Crystal & Space group & Functional & Average volume per atom [Å3/atom] & measured \\
\hline
triclinic Au$_{8}$InSb$_{4}$ & P-1 & DFT (r2SCAN) & 22 & - \\
triclinic C$_{9}$H$_{7}$ClF$_{3}$NO$_{4}$S & P-1 & r2SCAN+rVV10 & 11 & - \\
Y2Ge2O7 & P-1 & DFT (r2SCAN) & 13 & Y2Ge2O7 (P41212): volume 13.02 Å³/atom (diffraction) \\
tetragonal Ga$_{2}$In$_{2}$Sr & I4/mmm & DFT (r2SCAN) & 25 & - \\
orthorhombic Al$_{6}$AuRu$_{5}$ & Immm & DFT (r2SCAN) & 14 & - \\
NiPt3Zn4 & I4/mmm & DFT (r2SCAN) & 14 & - \\
monoclinic Se$_{3}$TlU & C2/m & r2SCAN+rVV10 & 31 & - \\
tetragonal AgAu$_{3}$Ba$_{2}$In$_{4}$ & P-4m2 & DFT (r2SCAN) & 26 & - \\
hexagonal BCaSi & P-6m2 & DFT (r2SCAN) & 16 & - \\
HgIBr3 & C2/m & r2SCAN+rVV10 & 38 & - \\
tetragonal As$_{3}$Ca$_{2}$Rh$_{4}$Sb & P-4m2 & DFT (r2SCAN) & 19 & - \\
orthorhombic GeP$_{4}$Rb$_{2}$Zn$_{3}$ & C222 & DFT (r2SCAN) & 23 & - \\